PBEsol run on W2ZnLa2Ba2O12 (R-3) finished: calculated minimum direct band gap = 3.207 eV; vs experimental value: band gap = 3.75 eV (powder, diffuse reflectance)
HSE06 run on ZnCdAl4O8 (F-43m), at 8 GPa finished: calculated minimum direct band gap = 5.288 eV
vdW-DF2 run on CoAsO4 (P2/m) finished: calculated minimum direct band gap = 1.134 eV
LDA run on KLi2ICl2 (I-42m) finished: calculated minimum direct band gap = 4.414 eV
PBEsol run on francium cesium gold selenide (FrCsAu6Se4) (C2/m), +2.4% (010) biaxial strain, out-of-plane dimension fixed finished: calculated minimum direct band gap = 1.714 eV
HSE06 run on Pb2O3 (lead sesquioxide) (P2_1/c) finished: calculated minimum direct band gap = 2.282 eV
DSH run on GaBN2 (P-6m2), 3 GPa finished: calculated minimum direct band gap = 3.691 eV
AM05 run on Y2SeO6 (I-42m), ε_biax = -3% in the (110) plane finished: calculated minimum direct band gap = 3.802 eV
HSE06+D3(BJ) run on CH3F2NOS (P-1), 1 GPa finished: calculated minimum direct band gap = 6.876 eV
GW (G₀W₀@PBEsol) run on Pb2Al2O5 (Immm) finished: calculated minimum direct band gap = 3.590 eV
PBEsol run on C (C2/m), -0.5% uniaxial strain along [100] finished: calculated minimum direct band gap = 4.490 eV; vs experimental value: unstrained C (diamond, Fd-3m): smallest direct gap = 7.4 eV (300 K)
B3PW91 run on Li2BaSiO4 (lithium barium orthosilicate) (I-42m), ε_biax = +2% in the (100) plane finished: calculated minimum direct band gap = 6.655 eV, median energy of optical transitions = 12.92 eV